Formula	Symmetry	Case	Functional	Result	lab value
intermetallic RhZn2	Cmcm	-	PET-MAD, harmonic (on a structure that the potential relaxed and DFT didn't)	wavenumber of the lowest-lying q = 0 optical phonon computed with an ML potential (negative for an unstable mode) 79 cm-1; maximum phonon frequency at Γ from a machine-learned interatomic potential (no NAC) 245 cm-1; lowest phonon frequency at cell-doubling wavevectors from a machine-learning potential (negative if imaginary) 47 cm-1; MLIP minimum phonon frequency ω_min (negative if imaginary, otherwise 0) 0 cm-1; highest phonon wavenumber calculated with a machine-learning force field 245 cm-1; first moment of the normalised phonon DOS from a machine-learned potential 158 cm-1	-
Cs2SiSb2	Ibam	-	a learned potential, harmonic, on a structure that the potential relaxed and DFT didn't	wavenumber of the lowest-lying q = 0 optical phonon computed with an ML potential (negative for an unstable mode) 40 cm-1; maximum phonon frequency at Γ from a machine-learned interatomic potential (no NAC) 366 cm-1; lowest phonon frequency at cell-doubling wavevectors from a machine-learning potential (negative if imaginary) 9 cm-1; MLIP minimum phonon frequency ω_min (negative if imaginary, otherwise 0) 0 cm-1; highest phonon wavenumber calculated with a machine-learning force field 368 cm-1; first moment of the normalised phonon DOS from a machine-learned potential 119 cm-1	-
barium hafnium selenide (Ba2HfSe4)	I4/mmm	-	a learned potential, harmonic, on a structure that the potential relaxed and DFT didn't	wavenumber of the lowest-lying q = 0 optical phonon computed with an ML potential (negative for an unstable mode) 35 cm-1; maximum phonon frequency at Γ from a machine-learned interatomic potential (no NAC) 246 cm-1; lowest phonon frequency at cell-doubling wavevectors from a machine-learning potential (negative if imaginary) -33 cm-1; MLIP minimum phonon frequency ω_min (negative if imaginary, otherwise 0) -33 cm-1; highest phonon wavenumber calculated with a machine-learning force field 295 cm-1	-
tantalum nickel beryllium hydride (Ta4NiBeH3)	C2	element: H	a learned potential, harmonic, on a structure that the potential relaxed and DFT didn't	wavenumber of the lowest-lying q = 0 optical phonon computed with an ML potential (negative for an unstable mode) 87 cm-1; maximum phonon frequency at Γ from a machine-learned interatomic potential (no NAC) 1413 cm-1; lowest phonon frequency at cell-doubling wavevectors from a machine-learning potential (negative if imaginary) 65 cm-1; MLIP minimum phonon frequency ω_min (negative if imaginary, otherwise 0) 0 cm-1; highest phonon wavenumber calculated with a machine-learning force field 1413 cm-1; first moment of the normalised phonon DOS from a machine-learned potential 550 cm-1	-
Pb7GeS8	P2_13	-	a learned potential, harmonic, on a structure that the potential relaxed and DFT didn't	wavenumber of the lowest-lying q = 0 optical phonon computed with an ML potential (negative for an unstable mode) 25 cm-1; maximum phonon frequency at Γ from a machine-learned interatomic potential (no NAC) 290 cm-1; lowest phonon frequency at cell-doubling wavevectors from a machine-learning potential (negative if imaginary) 18 cm-1; MLIP minimum phonon frequency ω_min (negative if imaginary, otherwise 0) 0 cm-1; highest phonon wavenumber calculated with a machine-learning force field 291 cm-1; first moment of the normalised phonon DOS from a machine-learned potential 136 cm-1	-
Y2NiPd3Ge4	P-4m2	element: Y	a learned potential, harmonic, on a structure that the potential relaxed and DFT didn't	wavenumber of the lowest-lying q = 0 optical phonon computed with an ML potential (negative for an unstable mode) 64 cm-1; maximum phonon frequency at Γ from a machine-learned interatomic potential (no NAC) 268 cm-1; lowest phonon frequency at cell-doubling wavevectors from a machine-learning potential (negative if imaginary) 39 cm-1; MLIP minimum phonon frequency ω_min (negative if imaginary, otherwise 0) 0 cm-1; highest phonon wavenumber calculated with a machine-learning force field 269 cm-1; first moment of the normalised phonon DOS from a machine-learned potential 151 cm-1	-
intermetallic CaPd2Hg3	P6/mmm	element: Ca	PET-MAD, harmonic (on a structure that the potential relaxed and DFT didn't)	wavenumber of the lowest-lying q = 0 optical phonon computed with an ML potential (negative for an unstable mode) -41 cm-1; maximum phonon frequency at Γ from a machine-learned interatomic potential (no NAC) 187 cm-1; lowest phonon frequency at cell-doubling wavevectors from a machine-learning potential (negative if imaginary) -44 cm-1; MLIP minimum phonon frequency ω_min (negative if imaginary, otherwise 0) -44 cm-1; highest phonon wavenumber calculated with a machine-learning force field 202 cm-1	-
Na3PO4	P2_12_12	-	a learned potential, harmonic, on a structure that the potential relaxed and DFT didn't	wavenumber of the lowest-lying q = 0 optical phonon computed with an ML potential (negative for an unstable mode) 51 cm-1; maximum phonon frequency at Γ from a machine-learned interatomic potential (no NAC) 1103 cm-1; lowest phonon frequency at cell-doubling wavevectors from a machine-learning potential (negative if imaginary) -71 cm-1; MLIP minimum phonon frequency ω_min (negative if imaginary, otherwise 0) -71 cm-1; highest phonon wavenumber calculated with a machine-learning force field 1127 cm-1	-
gallium bromide (GaBr)	P-3m1	-	a learned potential, harmonic, on a structure that the potential relaxed and DFT didn't	wavenumber of the lowest-lying q = 0 optical phonon computed with an ML potential (negative for an unstable mode) 36 cm-1; maximum phonon frequency at Γ from a machine-learned interatomic potential (no NAC) 353 cm-1; lowest phonon frequency at cell-doubling wavevectors from a machine-learning potential (negative if imaginary) 16 cm-1; MLIP minimum phonon frequency ω_min (negative if imaginary, otherwise 0) 0 cm-1; highest phonon wavenumber calculated with a machine-learning force field 353 cm-1; first moment of the normalised phonon DOS from a machine-learned potential 115 cm-1	-
sodium bismuth titanium oxide (NaBiTi2O6)	P1	-	a learned potential, harmonic, on a structure that the potential relaxed and DFT didn't	wavenumber of the lowest-lying q = 0 optical phonon computed with an ML potential (negative for an unstable mode) 45 cm-1; maximum phonon frequency at Γ from a machine-learned interatomic potential (no NAC) 912 cm-1; lowest phonon frequency at cell-doubling wavevectors from a machine-learning potential (negative if imaginary) 39 cm-1; MLIP minimum phonon frequency ω_min (negative if imaginary, otherwise 0) 0 cm-1; highest phonon wavenumber calculated with a machine-learning force field 913 cm-1; first moment of the normalised phonon DOS from a machine-learned potential 336 cm-1	-
Cs3TaS4	I-43m	-	a learned potential, harmonic, on a structure that the potential relaxed and DFT didn't	wavenumber of the lowest-lying q = 0 optical phonon computed with an ML potential (negative for an unstable mode) 35 cm-1; maximum phonon frequency at Γ from a machine-learned interatomic potential (no NAC) 423 cm-1; lowest phonon frequency at cell-doubling wavevectors from a machine-learning potential (negative if imaginary) -29 cm-1; MLIP minimum phonon frequency ω_min (negative if imaginary, otherwise 0) -29 cm-1; highest phonon wavenumber calculated with a machine-learning force field 425 cm-1	-
intermetallic Ba3Au2	P4/mbm	-	a learned potential, harmonic, on a structure that the potential relaxed and DFT didn't	wavenumber of the lowest-lying q = 0 optical phonon computed with an ML potential (negative for an unstable mode) 40 cm-1; maximum phonon frequency at Γ from a machine-learned interatomic potential (no NAC) 103 cm-1; lowest phonon frequency at cell-doubling wavevectors from a machine-learning potential (negative if imaginary) 24 cm-1; MLIP minimum phonon frequency ω_min (negative if imaginary, otherwise 0) 0 cm-1; highest phonon wavenumber calculated with a machine-learning force field 103 cm-1; first moment of the normalised phonon DOS from a machine-learned potential 62 cm-1	-
cesium cadmium arsenide (CsCd4As3)	P4/mmm	element: Cs	PET-MAD, harmonic, on a structure that the potential relaxed and DFT didn't	wavenumber of the lowest-lying q = 0 optical phonon computed with an ML potential (negative for an unstable mode) 40 cm-1; maximum phonon frequency at Γ from a machine-learned interatomic potential (no NAC) 183 cm-1; lowest phonon frequency at cell-doubling wavevectors from a machine-learning potential (negative if imaginary) 18 cm-1; MLIP minimum phonon frequency ω_min (negative if imaginary, otherwise 0) 0 cm-1; highest phonon wavenumber calculated with a machine-learning force field 190 cm-1; first moment of the normalised phonon DOS from a machine-learned potential 99 cm-1	-
Ca3B2AsH9	C2	-	a learned potential, harmonic, on a structure that the potential relaxed and DFT didn't	wavenumber of the lowest-lying q = 0 optical phonon computed with an ML potential (negative for an unstable mode) 106 cm-1; maximum phonon frequency at Γ from a machine-learned interatomic potential (no NAC) 2447 cm-1; lowest phonon frequency at cell-doubling wavevectors from a machine-learning potential (negative if imaginary) -70 cm-1; MLIP minimum phonon frequency ω_min (negative if imaginary, otherwise 0) -70 cm-1; highest phonon wavenumber calculated with a machine-learning force field 2453 cm-1	-
Li3PdHF2	R3m	-	a learned potential, harmonic, on a structure that the potential relaxed and DFT didn't	wavenumber of the lowest-lying q = 0 optical phonon computed with an ML potential (negative for an unstable mode) 66 cm-1; maximum phonon frequency at Γ from a machine-learned interatomic potential (no NAC) 1064 cm-1; lowest phonon frequency at cell-doubling wavevectors from a machine-learning potential (negative if imaginary) 34 cm-1; MLIP minimum phonon frequency ω_min (negative if imaginary, otherwise 0) 0 cm-1; highest phonon wavenumber calculated with a machine-learning force field 1198 cm-1; first moment of the normalised phonon DOS from a machine-learned potential 377 cm-1	-
lead thorium selenide (PbThSe)	P4/nmm	-	PET-MAD, harmonic, on a structure that the potential relaxed and DFT didn't	wavenumber of the lowest-lying q = 0 optical phonon computed with an ML potential (negative for an unstable mode) 45 cm-1; maximum phonon frequency at Γ from a machine-learned interatomic potential (no NAC) 148 cm-1; lowest phonon frequency at cell-doubling wavevectors from a machine-learning potential (negative if imaginary) 17 cm-1; MLIP minimum phonon frequency ω_min (negative if imaginary, otherwise 0) 0 cm-1; highest phonon wavenumber calculated with a machine-learning force field 154 cm-1; first moment of the normalised phonon DOS from a machine-learned potential 97 cm-1	-
potassium copper cadmium sulfide (KCuCdS2)	I-4m2	element: Cu	a learned potential, harmonic, on a structure that the potential relaxed and DFT didn't	wavenumber of the lowest-lying q = 0 optical phonon computed with an ML potential (negative for an unstable mode) 54 cm-1; maximum phonon frequency at Γ from a machine-learned interatomic potential (no NAC) 281 cm-1; lowest phonon frequency at cell-doubling wavevectors from a machine-learning potential (negative if imaginary) 23 cm-1; MLIP minimum phonon frequency ω_min (negative if imaginary, otherwise 0) 0 cm-1; highest phonon wavenumber calculated with a machine-learning force field 306 cm-1; first moment of the normalised phonon DOS from a machine-learned potential 141 cm-1	-
potassium bismuth sulfide (KBiS2)	R-3m	-	a learned potential, harmonic, on a structure that the potential relaxed and DFT didn't	wavenumber of the lowest-lying q = 0 optical phonon computed with an ML potential (negative for an unstable mode) 43 cm-1; maximum phonon frequency at Γ from a machine-learned interatomic potential (no NAC) 256 cm-1; lowest phonon frequency at cell-doubling wavevectors from a machine-learning potential (negative if imaginary) 6 cm-1; MLIP minimum phonon frequency ω_min (negative if imaginary, otherwise 0) -17 cm-1; highest phonon wavenumber calculated with a machine-learning force field 267 cm-1	-
Hf2NCl2	P-3m1	-	a learned potential, harmonic, on a structure that the potential relaxed and DFT didn't	wavenumber of the lowest-lying q = 0 optical phonon computed with an ML potential (negative for an unstable mode) 117 cm-1; maximum phonon frequency at Γ from a machine-learned interatomic potential (no NAC) 595 cm-1; lowest phonon frequency at cell-doubling wavevectors from a machine-learning potential (negative if imaginary) 13 cm-1; MLIP minimum phonon frequency ω_min (negative if imaginary, otherwise 0) 0 cm-1; highest phonon wavenumber calculated with a machine-learning force field 595 cm-1; first moment of the normalised phonon DOS from a machine-learned potential 247 cm-1	-
titanium iridium tin arsenide (Ti2Ir2SnAs)	P-4m2	element: Sn	a learned potential, harmonic, on a structure that the potential relaxed and DFT didn't	wavenumber of the lowest-lying q = 0 optical phonon computed with an ML potential (negative for an unstable mode) 103 cm-1; maximum phonon frequency at Γ from a machine-learned interatomic potential (no NAC) 285 cm-1; lowest phonon frequency at cell-doubling wavevectors from a machine-learning potential (negative if imaginary) 62 cm-1; MLIP minimum phonon frequency ω_min (negative if imaginary, otherwise 0) 0 cm-1; highest phonon wavenumber calculated with a machine-learning force field 290 cm-1; first moment of the normalised phonon DOS from a machine-learned potential 174 cm-1	-
rhodium telluride (Rh3Te4)	C2/m	element: Te	a learned potential, harmonic, on a structure that the potential relaxed and DFT didn't	wavenumber of the lowest-lying q = 0 optical phonon computed with an ML potential (negative for an unstable mode) 64 cm-1; maximum phonon frequency at Γ from a machine-learned interatomic potential (no NAC) 267 cm-1; lowest phonon frequency at cell-doubling wavevectors from a machine-learning potential (negative if imaginary) 40 cm-1; MLIP minimum phonon frequency ω_min (negative if imaginary, otherwise 0) 0 cm-1; highest phonon wavenumber calculated with a machine-learning force field 270 cm-1; first moment of the normalised phonon DOS from a machine-learned potential 159 cm-1	-
lead tin fluoride (Pb2SnF6)	P2/c	-	a learned potential, harmonic, on a structure that the potential relaxed and DFT didn't	wavenumber of the lowest-lying q = 0 optical phonon computed with an ML potential (negative for an unstable mode) 25 cm-1; maximum phonon frequency at Γ from a machine-learned interatomic potential (no NAC) 456 cm-1; lowest phonon frequency at cell-doubling wavevectors from a machine-learning potential (negative if imaginary) 11 cm-1; MLIP minimum phonon frequency ω_min (negative if imaginary, otherwise 0) 0 cm-1; highest phonon wavenumber calculated with a machine-learning force field 463 cm-1; first moment of the normalised phonon DOS from a machine-learned potential 172 cm-1	-
intermetallic BaCdTl3	I4mm	element: Ba	a learned potential, harmonic, on a structure that the potential relaxed and DFT didn't	wavenumber of the lowest-lying q = 0 optical phonon computed with an ML potential (negative for an unstable mode) 23 cm-1; maximum phonon frequency at Γ from a machine-learned interatomic potential (no NAC) 141 cm-1; lowest phonon frequency at cell-doubling wavevectors from a machine-learning potential (negative if imaginary) 20 cm-1; MLIP minimum phonon frequency ω_min (negative if imaginary, otherwise 0) 0 cm-1; highest phonon wavenumber calculated with a machine-learning force field 149 cm-1; first moment of the normalised phonon DOS from a machine-learned potential 70 cm-1	-
Ba3GeO	R-3c	element: Ba	PET-OMAD, harmonic, on a structure that the potential relaxed and DFT didn't	wavenumber of the lowest-lying q = 0 optical phonon computed with an ML potential (negative for an unstable mode) 9 cm-1; maximum phonon frequency at Γ from a machine-learned interatomic potential (no NAC) 280 cm-1; lowest phonon frequency at cell-doubling wavevectors from a machine-learning potential (negative if imaginary) 24 cm-1; MLIP minimum phonon frequency ω_min (negative if imaginary, otherwise 0) 0 cm-1; highest phonon wavenumber calculated with a machine-learning force field 297 cm-1; first moment of the normalised phonon DOS from a machine-learned potential 110 cm-1	-
KPt2Te2	R-3m	element: Te	a learned potential, harmonic, on a structure that the potential relaxed and DFT didn't	wavenumber of the lowest-lying q = 0 optical phonon computed with an ML potential (negative for an unstable mode) 92 cm-1; maximum phonon frequency at Γ from a machine-learned interatomic potential (no NAC) 187 cm-1; lowest phonon frequency at cell-doubling wavevectors from a machine-learning potential (negative if imaginary) 22 cm-1; MLIP minimum phonon frequency ω_min (negative if imaginary, otherwise 0) 0 cm-1; highest phonon wavenumber calculated with a machine-learning force field 189 cm-1; first moment of the normalised phonon DOS from a machine-learned potential 124 cm-1	-
vanadium oxide (V2O5)	C2	-	a learned potential, harmonic, on a structure that the potential relaxed and DFT didn't	wavenumber of the lowest-lying q = 0 optical phonon computed with an ML potential (negative for an unstable mode) 76 cm-1; maximum phonon frequency at Γ from a machine-learned interatomic potential (no NAC) 982 cm-1; lowest phonon frequency at cell-doubling wavevectors from a machine-learning potential (negative if imaginary) -73 cm-1; MLIP minimum phonon frequency ω_min (negative if imaginary, otherwise 0) -73 cm-1; highest phonon wavenumber calculated with a machine-learning force field 1042 cm-1	V2O5 (Pmmn): highest zone-centre phonon = 992 cm⁻¹ (Raman spectroscopy)
hafnium zirconium nitride (HfZr2N3)	R-3m	-	PET-MAD, harmonic (on a structure that the potential relaxed and DFT didn't)	wavenumber of the lowest-lying q = 0 optical phonon computed with an ML potential (negative for an unstable mode) 112 cm-1; maximum phonon frequency at Γ from a machine-learned interatomic potential (no NAC) 598 cm-1; lowest phonon frequency at cell-doubling wavevectors from a machine-learning potential (negative if imaginary) 66 cm-1; MLIP minimum phonon frequency ω_min (negative if imaginary, otherwise 0) 0 cm-1; highest phonon wavenumber calculated with a machine-learning force field 612 cm-1; first moment of the normalised phonon DOS from a machine-learned potential 336 cm-1	-
yttrium titanium niobium oxide (YTiNbO6)	P2_1/c	-	a learned potential, harmonic, on a structure that the potential relaxed and DFT didn't	wavenumber of the lowest-lying q = 0 optical phonon computed with an ML potential (negative for an unstable mode) 46 cm-1; maximum phonon frequency at Γ from a machine-learned interatomic potential (no NAC) 889 cm-1; lowest phonon frequency at cell-doubling wavevectors from a machine-learning potential (negative if imaginary) 43 cm-1; MLIP minimum phonon frequency ω_min (negative if imaginary, otherwise 0) 0 cm-1; highest phonon wavenumber calculated with a machine-learning force field 919 cm-1; first moment of the normalised phonon DOS from a machine-learned potential 384 cm-1	-
hafnium molybdenum hydride (HfMoH3)	P4/nmm	element: H	PET-OMat, harmonic (on a structure that the potential relaxed and DFT didn't)	wavenumber of the lowest-lying q = 0 optical phonon computed with an ML potential (negative for an unstable mode) 84 cm-1; maximum phonon frequency at Γ from a machine-learned interatomic potential (no NAC) 1340 cm-1; lowest phonon frequency at cell-doubling wavevectors from a machine-learning potential (negative if imaginary) 43 cm-1; MLIP minimum phonon frequency ω_min (negative if imaginary, otherwise 0) 0 cm-1; highest phonon wavenumber calculated with a machine-learning force field 1385 cm-1; first moment of the normalised phonon DOS from a machine-learned potential 777 cm-1	-
potassium magnesium zinc phosphide (KMg2Zn2P3)	R-3m	-	a learned potential, harmonic, on a structure that the potential relaxed and DFT didn't	wavenumber of the lowest-lying q = 0 optical phonon computed with an ML potential (negative for an unstable mode) 67 cm-1; maximum phonon frequency at Γ from a machine-learned interatomic potential (no NAC) 368 cm-1; lowest phonon frequency at cell-doubling wavevectors from a machine-learning potential (negative if imaginary) 34 cm-1; MLIP minimum phonon frequency ω_min (negative if imaginary, otherwise 0) 0 cm-1; highest phonon wavenumber calculated with a machine-learning force field 405 cm-1; first moment of the normalised phonon DOS from a machine-learned potential 198 cm-1	-
KAsF6	R3m	-	a learned potential, harmonic, on a structure that the potential relaxed and DFT didn't	wavenumber of the lowest-lying q = 0 optical phonon computed with an ML potential (negative for an unstable mode) 26 cm-1; maximum phonon frequency at Γ from a machine-learned interatomic potential (no NAC) 762 cm-1; lowest phonon frequency at cell-doubling wavevectors from a machine-learning potential (negative if imaginary) 12 cm-1; MLIP minimum phonon frequency ω_min (negative if imaginary, otherwise 0) 0 cm-1; highest phonon wavenumber calculated with a machine-learning force field 781 cm-1; first moment of the normalised phonon DOS from a machine-learned potential 329 cm-1	KAsF6 (R-3): highest zone-centre phonon = 703 cm⁻¹ (powder, infrared absorption)
RbNaSiO3	Cc	-	a learned potential, harmonic, on a structure that the potential relaxed and DFT didn't	wavenumber of the lowest-lying q = 0 optical phonon computed with an ML potential (negative for an unstable mode) 52 cm-1; maximum phonon frequency at Γ from a machine-learned interatomic potential (no NAC) 1051 cm-1; lowest phonon frequency at cell-doubling wavevectors from a machine-learning potential (negative if imaginary) -33 cm-1; MLIP minimum phonon frequency ω_min (negative if imaginary, otherwise 0) -33 cm-1; highest phonon wavenumber calculated with a machine-learning force field 1117 cm-1	-